Simulation summary

r²SCAN+D3(BJ)-ATM predicts that Y2CF2 [P-3m1] has an atomic volume of 14.6 Å³/atom.
WC predicts that B1 AlN has an atomic volume of 8.4 Å³/atom. Measurements on AlN (P63mc) find a volume of 10.43 Å³/atom (diffraction).
DFT (r2SCAN) predicts that In2Ga3As2Sb3 [R3m] (-1% equibiaxial strain in (10-10)) has an atomic volume of 28.5 Å³/atom.
DFT (r2SCAN) gives Ag2CuAsS4 [I-4] an atomic volume of 21.0 Å³/atom.
SevenNet-l3i5 (machine-learned potential) gives MoNi3Al2 [P4/mmm] an atomic volume of 12.4 Å³/atom.
optB88-vdW gives AlInN2 [P-4m2] an atomic volume of 13.1 Å³/atom.
DFT (PBEsol) predicts that BaIn3Bi [Fmm2] has an atomic volume of 31.9 Å³/atom.
DFT (r2SCAN) gives SnSi5 [I-4m2] (uniaxially strained by +1.5% along [001]) an atomic volume of 22.4 Å³/atom.
SevenNet-l3i5 (machine-learned potential) gives La2PtAuZn4 [Amm2] an atomic volume of 20.5 Å³/atom.
Stillinger-Weber (force field) gives CdZn2S3 [I-4m2] (+0.75% equibiaxial strain in (001)) an atomic volume of 21.5 Å³/atom.
HSE12 gives Hf3ScN [Cmcm] an atomic volume of 18.6 Å³/atom.
DFT (r2SCAN) predicts that Eu4Sb2O [I4/mmm] has an atomic volume of 28.3 Å³/atom.
SG4 predicts that SbAl3P4 [P3m1] has an atomic volume of 22.3 Å³/atom.
DFT (r2SCAN) gives CaIn2SiGe [C2/m] an atomic volume of 24.7 Å³/atom.
hybrid DFT (HSE06) predicts that Cr3Si-type V3Au has an atomic volume of 14.0 Å³/atom. Measurements on V3Au (Pm-3m) find a volume of 15.57 Å³/atom (diffraction).
rVV10 predicts that SbPO2F6 [P-1] has an atomic volume of 14.2 Å³/atom.
r²SCAN+SOC predicts that ZrScRh10 [C2/m] has an atomic volume of 14.6 Å³/atom.
DFT (PBEsol) gives Sc8Zr2ZnIn [I4/mmm] an atomic volume of 22.1 Å³/atom.
DFT (r2SCAN) predicts that Ruddlesden-Popper Sr3Fe2O6 [I4/mmm] (remark: not the ground state) has an atomic volume of 13.8 Å³/atom.
DFT (PBEsol) predicts that Pd4Ni [I4/mmm] (uniaxially strained by -1% along [110]) has an atomic volume of 13.8 Å³/atom.
hybrid DFT (HSE06) gives ZrSc7Sb4 [I-42m] an atomic volume of 23.1 Å³/atom.
rVV10 predicts that Pt3TeS5 [Cm] (uniaxially strained by +3% along [010]) has an atomic volume of 20.8 Å³/atom.
optB88-vdW predicts that Cu6SnWSe4S4 [Imm2] has an atomic volume of 22.0 Å³/atom.
r²SCAN+D3(BJ)-ATM predicts that Ag2In [R3m] has an atomic volume of 19.1 Å³/atom.